First-principles data

1. tetragonal Ba$_{2}$Cu$_{3}$O$_{4}$Cl$_{2}$ [I4/mmm]: r2SCAN+U unit-cell parameter a 5.514 Å, cell parameter along the c axis 14.014 Å [measured: a = 5.519, c = 13.834 Å (single crystal, single-crystal X-ray diffraction)]
2. 9R-BaRuO$_{3}$: r2SCAN unit-cell parameter a 5.771 Å, cell parameter along the c axis 21.549 Å [measured: a = 5.75, c = 21.6 Å (9R, ceramic)]
3. C15 YAl$_{2}$: PBE unit-cell parameter a 7.876 Å [measured: a = 7.86 Å (MgCu2 type (C15))]
4. gamma'-MoC [P6$_{3}$/mmc]: RPBE unit-cell parameter a 3.025 Å, cell parameter along the c axis 10.731 Å [measured: a = 2.932, c = 10.97 Å (γ', TiAs type, 298 K)]
5. brannerite-type MgV2O6 [C2/m]: BEEF-vdW (remark: it relaxed far from the starting structure) unit-cell parameter a 10.361 Å, b-axis length 3.153 Å, cell parameter along the c axis 8.495 Å, angle β between lattice vectors a and c 112.15 ° [measured: a = 9.279, b = 3.502, c = 6.731 Å (powder, X-ray diffraction, on the paper's own axes)]
6. antifluorite Mg2Sn [Fm-3m]: PBE0 unit-cell parameter a 6.761 Å [measured: a = 6.765 Å (300 K)]
7. rhombohedral NaBO$_{2}$ [R-3c]: BLYP unit-cell parameter a 12.019 Å, cell parameter along the c axis 6.731 Å [measured: a = 11.93, c = 6.46 Å]
8. Cs2CdSn3Se8 [P212121]: PBEsol unit-cell parameter a 7.926 Å, b-axis length 12.592 Å, cell parameter along the c axis 18.552 Å [measured: a = 7.934, b = 12.734, c = 18.539 Å (293 K, diffraction, on the paper's own axes)]